When the (110) face of CsTlClI [No. 99] (thickness t = 13.7 Å) is calculated with PBEsol, the E$_{vac}$ − E$_{VBM}$ is 4.88 eV. When a 2D slab of alpha-germanium selenide [No. 62] (layer count 2) is calculated with rev-vdW-DF2, the E$_{vac}$ − E$_{VBM}$ is 4.72 eV. Measurements on GeSe (orthorhombic layered, Pnma) find an ionisation energy of 5.48 eV (XPS). When the (0001) surface of alpha-Ga2O3 [R-3c] (13.5 Å film) is calculated with rSCAN, the E$_{vac}$ − E$_{VBM}$ is 7.32 eV. When the (010) face of BaAg$_2$TiS$_4$ [No. 23] (thickness t = 3.5 Å) is calculated with rev-vdW-DF2, the E$_{vac}$ − E$_{VBM}$ is 5.88 eV. When a 2D slab of TiSeS is calculated with PBEsol, the E$_{vac}$ − E$_{VBM}$ is 6.10 eV. We ran PBE on the (11-20) face of Ga$_2$BAs$_3$ [No. 156] (thickness t = 5.8 Å) and found that its E$_{vac}$ − E$_{VBM}$ is 4.97 eV. We ran PBEsol on a 2D slab of Hf$_3$S$_4$Se$_2$ and found that its E$_{vac}$ − E$_{VBM}$ is 5.82 eV. We ran r2SCAN on the (11-20) surface of B4N2PAs [P3m1] (5.9 Å film) (remark: doubtful: the cells may differ in a second way, such as a distortion that only some of them made, so their differences needn't come from the stated change) and found that its E$_{vac}$ − E$_{VBM}$ is 5.50 eV.